1. Cs2HgS2 in I4/mmm, No. 139: DFT (PBEsol) second-order elastic constant C13 7.39 GPa, second-order elastic constant C33 31.95 GPa, second-order elastic constant C44 0.82 GPa, polycrystalline Poisson's ratio ν (Hill average) 0.375
2. Ag4SnSb in C2/m, No. 12: r2SCAN meta-GGA wavenumber of the lowest-lying optical phonon at the Brillouin zone centre (negative if imaginary) 33.29 cm⁻¹
3. Mo2CrMn3 in R-3m, No. 166, +1% biaxial strain in the (0001) plane: r2SCAN meta-GGA atomic volume 12.4 A^3/atom
4. RbCuO in I4/mmm, No. 139: r2SCAN+D3(BJ)-ATM wavenumber of the lowest-lying optical phonon at the Brillouin zone centre (negative if imaginary) 48.35 cm⁻¹, mean high-frequency relative permittivity 3.632, polarization-averaged long-wavelength refractive index 1.906
5. Mg4TeSe3 in Pm-3m, -2% biaxial strain in the (111) plane: HSE06 hybrid DFT wavenumber of the lowest-lying optical phonon at the Brillouin zone centre (negative if imaginary) 57.38 cm⁻¹
6. Ge3C in P-3m1, on the lattice of Si3C: DFT-LDA D(E) averaged from about 0.2 eV below to about 0.2 eV above EF 0.206 states/eV per atom
7. rock-salt HfC in Fm-3m: r2SCAN meta-GGA computed band gap 0.00 eV
8. ScZrIn in I4mm, No. 107: DFT (PBEsol) B0 86 GPa
9. Sc2TiN2 in R-3m, No. 166: DFT-LDA D(E) averaged from about 0.2 eV below to about 0.2 eV above EF 0.413 states/eV per atom
10. TiV3C4 in Pm-3m: r2SCAN-L D(E) averaged from about 0.4 eV below to about 0.4 eV above EF 0.520 states/eV per atom, ΔE_mix vs. Fm-3m TiC and Fm-3m VC 11.07 meV/atom
11. Mg2Zn2SeTe3 in P-4m2, No. 115: r2SCAN+rVV10 ΔHf -0.81 eV/atom
12. RbScGeBr6 in P312, No. 149: DFT-LDA (remark: doubtful) hole effective mass (harmonic mean over directions) 4.975 m0
13. PbTi2O5 in Pmmn, No. 59, at 4.5 GPa: GFN1-xTB (tight binding) atomic volume 10.3 A^3/atom
14. WSeTe in Pm, No. 6: PET-MAD-S 1.6 (machine-learned potential) (remark: doubtful: it includes the strain energy of another functional's geometry) ΔHf -0.33 eV/atom
15. ZnCdI4 in P222_1, No. 17, on the lattice of ZnCdAt4: DD-RSH-CAM computed band gap 4.69 eV
16. double perovskite Ba2ScNbO6 in Fm-3m, at 16 GPa: r2SCAN meta-GGA (remark: without LO-TO splitting) top zone-centre optical mode 891 cm⁻¹
17. C2ClNO in P-1, No. 2, at 6 GPa: r2SCAN+D3(BJ) lattice parameter a 3.470 angstrom, unit-cell edge length b 6.163 angstrom, unit cell dimension c 6.378 angstrom, volumetric mass density 2.289 g/cc, ⟨dNN⟩ 1.279 angstrom, shortest Cl–neighbor distance in the first coordination shell 1.712 angstrom
18. Cd3ZnTe4 in Amm2, -3% uniaxial strain along [100]: DFT (PBEsol) atomic volume 32.2 A^3/atom
19. LaYAl2In2 in P-3m1, No. 164: r2SCAN meta-GGA B0 66 GPa
20. MgLaPd2Ge in I-4m2, No. 119: DFT (PBEsol) B0 97 GPa
21. MgGa2S3Se in P1, No. 1, on the lattice of CdGa2S3Se: HSE06 hybrid DFT computed minimum direct band gap 3.434 eV
22. YNbO4 (yttrium niobate) in P2/c, No. 13, +2.4% uniaxial strain along [100]: DFT (PBEsol) (remark: without LO-TO splitting) top zone-centre optical mode 782 cm⁻¹ [experiment: unstrained YNbO4 (M fergusonite (monoclinic), C2/c): highest zone-centre phonon = 832 cm⁻¹ (Raman-active modes only, Raman spectroscopy)]
23. ScCuOTe in P4/nmm: r2SCAN meta-GGA isotropic shear modulus μ (Hill approximation) 35.30 GPa, Hill Young's modulus EH 93.57 GPa, second-order elastic constant C11 180.7 GPa, second-order elastic constant C12 52.84 GPa, second-order elastic constant C13 50.57 GPa
24. V5Al in Cmmm, No. 65, at 20 GPa: rMS-RPBEl atomic volume 12.5 A^3/atom
25. BaGaTaO5 in C2/c, No. 15: r2SCAN meta-GGA avg. distance from Ta to its 6 NNs 1.990 angstrom
26. K2AlGaTe4 in I-42m, No. 121: BEEF-vdW hole effective mass (harmonic mean over directions) 0.654 m0, isotropic shear modulus μ (Hill approximation) 11.72 GPa, Hill Young's modulus EH 29.16 GPa, second-order elastic constant C11 30.13 GPa, second-order elastic constant C12 12.92 GPa
27. Zr2AuAg in Pmmm, No. 47: PET-OMat-S (machine-learned potential) (remark: doubtful: it relaxed to a cell whose proportions differ from the given one's by over 8%) wavenumber of the lowest-lying optical phonon at the Brillouin zone centre (negative if imaginary) 75.12 cm⁻¹
28. ScNb3 in P6_3/mmc, No. 194: PBEsol+DMFT largest screened d-shell local moment in the paramagnetic phase 0.145 μB, max. d-shell μ_inst 1.769 μB, quasiparticle mass enhancement 1.129
29. Hf2Te in I4/mmm, No. 139: HSE06 hybrid DFT ΔHf -0.37 eV/atom
30. Ba5V4O15 in P-3m1, No. 164: r2SCAN meta-GGA average electron effective mass 1.32 m0
31. rhombohedral BFO in R3c, No. 161, -1% uniaxial strain along [0001]: TM maximum site-projected spin moment 3.758 μB, strain energy 0.644 meV/atom, uniaxial tensile stress (negative in compression) -1.329 GPa [experiment: unstrained BiFeO3 (rhombohedrally distorted perovskite, R3c): ordered moment = 4.11 μB (single crystal, for Fe)]
32. Sr3La3P3Te2Se in Cm: r2SCAN meta-GGA ΔHf -1.91 eV/atom